| Crystal | Symmetry | Case | Functional | Result | experiment |
|---|---|---|---|---|---|
| Cr<sub>2</sub>Gd<sub>4</sub>MgMnO<sub>12</sub> | #2 | - | r²SCAN+U | calculated least direct gap 1.57 eV | - |
| Zr-Nb-Sn compound Zr<sub>3</sub>Nb<sub>2</sub>Sn<sub>3</sub> | #87 | - | DFT (r2SCAN) | net magnetic moment 0.0 μB/atom | - |
| BaCl2 | I41/amd | (101) surface | r²SCAN+rVV10 | surface energy 0.2 J/m2 | - |
| strontium zinc oxide SrZnO | #63 | - | DFT (r2SCAN) | density 5.41 g/cm³; energy above competing phases 341 meV/atom; cohesive energy 3.69 eV/atom; states at Fermi level 0.04 per eV per atom | - |
| aluminum tantalum nitride AlTa<sub>3</sub>N<sub>6</sub> | #14 | - | DFT (r2SCAN) | formation energy -1.2 eV/atom | - |
| TeO2 | P21/m | no spin | r²SCAN+rVV10 | volume 15 Å³/atom | TeO2 (P41212): volume = 14.70 Å³/atom (diffraction) |
| Zr-Ti-Rh compound ZrTi<sub>2</sub>Rh | #63 | - | DFT (PBEsol) | shear modulus 26 GPa; Young's modulus 73 GPa | - |
| GeO<sub>6</sub>Sn<sub>2</sub> | #60 | - | r²SCAN+rVV10 | density 6.91 g/cm³; energy above competing phases 45 meV/atom; cohesive energy 5.01 eV/atom | - |
| manganese aluminum silicide MnAlSi | #107 | - | DFT (r2SCAN) | bulk modulus 188 GPa | - |
| Zn2FeScO5 | Pnma | - | r²SCAN+U | volume 12 Å³/atom | - |
| AuNbSbTe<sub>4</sub> | #36 | - | r²SCAN+rVV10 | formation energy -0.2 eV/atom | - |
| titanium nickel silicide TiNi<sub>6</sub>Si | #225 | - | the RPA on formation and cohesion (on r²SCAN's orbitals) | cohesive energy by the RPA 4.66 eV per atom | - |